DFT-r2SCAN gives cubic Pt4AlGa3Ge4 in P-43m, no. 215 a V/N of 17.6 Å³ per atom.

PET-OMAD-S (machine-learned potential) gives InBNP in R3m (at 10 GPa) a lowest ω_opt(Γ) (< 0 if imaginary) of 131.8 1/cm, a directionally averaged lattice thermal conductivity κ_L at 300 K of 87.91 W m⁻¹ K⁻¹, a basal-plane (⊥ c) lattice thermal conductivity at T = 300 K of 99.87 W m⁻¹ K⁻¹, a κ_L,c(300 K) of 63.99 W m⁻¹ K⁻¹ and a direction-averaged lattice contribution to the thermal conductivity at 300 K with every element isotopically pure of 89.75 W m⁻¹ K⁻¹.

PET-OMat-S (machine-learned potential) gives hexagonal MgIn2P2 in P63/mmc, no. 194 (remark: without LO-TO splitting) a highest-frequency Γ mode without LO–TO splitting of 270 1/cm.

RPA@r2SCAN gives tetragonal AgBO2 in I-42d, no. 122 an energy per atom referenced to the C2/m structure of 52.92 meV/atom.

SevenNet-0 (machine-learned potential) predicts that hexagonal Ca3ZnAl3Sn2 in P-62m, no. 189 has an arithmetic mean of the Voigt and Reuss shear moduli of 17.69 GPa, an isotropic Young's modulus in the Voigt–Reuss–Hill (VRH) scheme of 47.11 GPa, an elastic constant C11 of 69.73 GPa, an elastic constant C12 of 39.00 GPa, an elastic constant C13 of 32.65 GPa and an elastic constant C33 of 72.77 GPa.

DFT-HSE06 predicts that Ag3AuTeSe in R3 (+0.8% biaxial strain in the (0001) plane) has a lattice strain perpendicular to the (0001) planes of -0.297 %.

MACE-MPA-0+D3(BJ) (machine-learned potential) predicts that tetragonal In2Al3P5 in I-4m2, no. 119 (at 1 GPa) has a lowest ω_opt(Γ) (< 0 if imaginary) of 59.24 1/cm.

r2SCAN+rVV10 gives monoclinic SrPb2O2I2 in C2/m, no. 12 a mean distance between the iodine site and the 2 closest atoms of 3.239 Å.

DFT-HSE06 gives cubic Hf2IrRh in Fm-3m, no. 225 (same cell size and shape as Y2IrRh) a density of states N(E) averaged over approximately E_F ± 0.2 eV of 0.659 states/eV per atom and a mean magnitude of the group velocity on the Fermi surface of 5.430 10⁵ m/s.

PET-OMAD-S (machine-learned potential) predicts that trigonal ZnTiN2 in P3m1, no. 156 has an elastic constant C11 of 147.6 GPa, an elastic constant C12 of 358.4 GPa, an elastic constant C13 of 112.8 GPa, an elastic constant C33 of 414.0 GPa and an elastic constant C44 of 27.52 GPa.

HSE03 gives tetragonal Sc2ZrZnC in P4/mmm, no. 123 a V/N of 18.1 Å³ per atom.

DFT-PBEsol predicts that tetragonal LiAlO2 in I-42d, no. 122 has a computed bandgap of 5.00 eV.

PBEsol+D3(BJ)+SOC gives Cs2Li4PSb in Pmm2 an arithmetic mean of the Voigt and Reuss shear moduli of 12.84 GPa, an isotropic Young's modulus in the Voigt–Reuss–Hill (VRH) scheme of 32.32 GPa, a Hill-averaged Poisson ratio of 0.259, a longitudinal wave speed c_L in a polycrystal of 3.293 km s⁻¹ and a transverse sound velocity v_t of the polycrystalline aggregate of 1.879 km s⁻¹.

DFT (LDA) gives rhombohedral YTiP2 in R-3m, no. 166 a ΔE_f of -1.43 eV/atom.

r2SCAN+SOC predicts that tetragonal Rh3CuNi4 in P4/mmm, no. 123 has a density of states N(E) averaged over approximately E_F ± 0.2 eV of 0.990 states/eV per atom, a maximum site-projected spin moment of 0.952 μB and a maximum absolute local orbital moment of 0.067 μB.

DFT (LDA) predicts that rhombohedral Rb3Al2GaBi3H3 in R3, no. 146 (uniaxial strain ε = +3% along [1-100]) (remark: doubtful: the gap is so narrow that the bands may be crossed or inverted) has a computed bandgap of 0.09 eV.

DFT-PBEsol predicts that tetragonal BaPdSnSi2 in I4mm, no. 107 (applied [001]–[110] shear of +3%) has a density of states N(E) averaged over approximately E_F ± 0.2 eV of 0.351 states/eV per atom, a strain energy per atom of 2.942 meV/atom and a shear stress of 1.429 GPa.

N12-SX predicts that tetragonal KLiHgTe2 in I-4m2, no. 119 has a V/N of 31.0 Å³ per atom.

DFT-PBEsol gives CdMg3S4 in Pmm2 a V/N of 23.1 Å³ per atom.

PET-OMat-S (machine-learned potential) gives cubic Ba3PCl3 in Pm-3m, no. 221 an arithmetic mean of the Voigt and Reuss shear moduli of 18.58 GPa, an isotropic Young's modulus in the Voigt–Reuss–Hill (VRH) scheme of 45.97 GPa, an elastic constant C11 of 70.03 GPa, an elastic constant C12 of 8.66 GPa, an elastic constant C44 of 13.12 GPa and a Hill-averaged Poisson ratio of 0.237.

DFT (LDA) predicts that sphalerite-type CdSe (uniaxial strain ε = +3% along [110]) has a V/N of 27.7 Å³ per atom. When unstrained CdSe (P63mc) is measured, the volume is 28.05 Å³/atom (diffraction).

DFT-HSE06 predicts that BaSrIn in F-43m has an elastic constant C44 of 5.13 GPa, a Hill-averaged Poisson ratio of 0.320, a longitudinal wave speed c_L in a polycrystal of 2.630 km s⁻¹, a transverse sound velocity v_t of the polycrystalline aggregate of 1.353 km s⁻¹ and a Debye temperature from elastic constants of 124.0 K.

PET-OMAD-S (machine-learned potential) gives Ti3Ru2Au in P4/mmm a ΔE_f of -0.58 eV/atom.

DD-r2SCANH predicts that tetragonal Mg2Cd3Se5 in I-4m2, no. 119 (-0.5% isotropic strain within the (001) plane) has a computed bandgap of 2.80 eV.

HSE06+D3(BJ) gives tetragonal Cu2Bi2O2SSe in P4mm, no. 99 (uniaxial strain ε = -1.2% along [001]) a V/N of 15.7 Å³ per atom.

HSE12 predicts that La2NiC2 in I4/mmm has a computed bandgap of 0.00 eV.

BEEF-vdW gives monoclinic Lu3S4 in C2/m, no. 12 (remark: doubtful: it includes the strain energy of another functional's geometry) a ΔE_f of -2.05 eV/atom.

PET-OMat-S (machine-learned potential) gives tetragonal RhIr2 in I4/mmm, no. 139 a ΔE_f of -0.02 eV/atom.

PET-OMat-S (machine-learned potential) gives tetragonal Nb2Pb in I4/mmm, no. 139 an arithmetic mean of the Voigt and Reuss shear moduli of 61.30 GPa, an isotropic Young's modulus in the Voigt–Reuss–Hill (VRH) scheme of 158.9 GPa, an elastic constant C11 of 199.3 GPa, an elastic constant C12 of 122.6 GPa, an elastic constant C13 of 84.13 GPa and an elastic constant C33 of 193.8 GPa.

DFT-r2SCAN gives tetragonal Ag2HgSnS4 in I-42m, no. 121 a lattice constant a of 5.756 Å, a c of 11.94 Å, a density of 5.568 g/cm³, a mean nearest-neighbour distance of 2.475 Å and an avg. distance from S to its 4 NNs of 2.525 Å. Experimentally, Ag2HgSnS4 (orthorhombic) has a density of 5.774 g/cm³ (calculated from lattice parameters, X-ray).

PBEsol+SOC gives monoclinic AcCuF6 in C2/m, no. 12 a computed bandgap of 0.91 eV.

DFT-HSE06 predicts that monoclinic InAl3Ga3P4Sb3 in Cm, no. 8 (+1.5% isotropic strain within the (001) plane) has a lowest ω_opt(Γ) (< 0 if imaginary) of 45.27 1/cm.